DFT results

With PBE+D3(BJ), we obtain for In3GaSe4 (P3m1) an a-axis lattice constant of 3.961 Å and a lattice parameter c of 16.71 Å. With PBE+D3, we obtain for the (100) facet of AgO₄I (I-42m) (13.0 Å thick film) a calculated band gap of 0.32 eV. When bulk AgO4I (I41/a) is measured, the band gap is 1.69 eV (direct). Calculations on beryllium cadmium oxide (Be₅CdO₆) (Cm) with LDA yield an a-axis lattice constant of 9.926 Å, a lattice constant b of 2.741 Å and a lattice parameter c of 7.615 Å. Calculations on As substituting for Ge in GeSi3 (P3m1) (under -1.5% of biaxial strain in the (0001) plane, 1 in 9) with PBE yield an energy of substitution of 0.49 eV. Calculations on neutral zirconium on the vanadium site (Zr_V) in C15 ZrV₂ (supercell size: 24 atoms) with LAK yield a near-Fermi-level density of states (DOS, window half-width ≈ 0.4 eV) of 1.653 states/eV per atom. With PBEsol, we obtain for scandium indium nitride (ScInN₂) (R-3m) a formation energy of -0.94 eV per atom. With HSE06@PBE, we obtain for the (11-20) surface of In2GaAlN4 (P3m1) (8.4 Å film) an ionization potential (IP) of 6.13 eV. Calculations on the (010) surface of WPtNi (Imm2) (3.8 Å film) with PET-OMat-S (machine-learned potential) yield a surface energy γ of 2.69 J/m2. With HSE06, we obtain for a 2D slab of 4H-SnS₂ (3L) a calculated band gap of 2.18 eV. As measured, bulk SnS2 (4-layer polytype, P63mc) has a band gap of 2.22 eV (optical absorption). With PBE, we obtain for the (11-20) surface of alpha-GeTe (R3m) (8.4 Å film) a surface energy γ of 0.21 J/m2. Calculations on Cd substituting for Ag in L12 Au3Ag (Pm-3m) (1 in 8) with PBEsol yield a near-Fermi-level density of states (DOS, window half-width ≈ 0.4 eV) of 0.298 states/eV per atom. With PET-OMat-S (machine-learned potential), we obtain for Nb₂Mo₂SeS₅ (Pm) a shear modulus (VRH average) of 52.24 GPa, a modulus of elasticity (Hill average) of 128.8 GPa, a maximum zone-centre vibrational frequency of the computational cell of 417.2 cm-1, an E_mix (ref. NbMoSe₃ and NbMoS₃, both P21/m) of 6.697 meV/atom, a Hill-averaged Poisson ratio of 0.232 and a polycrystalline longitudinal sound velocity of 5.105 km/s.